Crystal	Space group	experiment	Method	Remark	Enthalpy of formation [eV/atom]
monoclinic Mg2Nb2O7	C2/m	-	vdW-DF-cx	doubtful: it includes the strain energy of another functional's geometry	-2.94
xenotime YPO4	-	-	r²SCAN	-	-3.31
InAlBAs3	Cm	-	GGA-PBEsol	-	-0.07
monoclinic Ac4N2O3	C2/m	-	r²SCAN	-	-2.47
monoclinic AgScSO5	C2/c	-	r²SCAN+D3(BJ)-ATM	doubtful: it includes the strain energy of another functional's geometry	-2.00
triclinic RuAs4	P-1	-	r²SCAN+D3(BJ)-ATM	-	-0.26
orthorhombic Ta3Nb3Pt2	Pmm2	-	MACE-MPA-0 (machine-learned potential)	-	-0.42
cubic Sc2PdAu	Fm-3m	-	rSCAN	doubtful: it includes the strain energy of another functional's geometry	-0.89
tetragonal In4As2PSb	I-4	-	SCAN	doubtful: it includes the strain energy of another functional's geometry	-0.28
orthorhombic CdZn3TeSSe2	Amm2	-	r²SCAN	-	-0.70
monoclinic Ag3AuSn	Cm	-	GGA-PBEsol	-	-0.07
rhombohedral In4Te3	R-3m	In4Te3 (Pnnm): formation enthalpy -235.5 kJ/mol (powder, 298.15 K, bomb calorimetry of the reaction with Te to InTe)	HSE	-	-0.30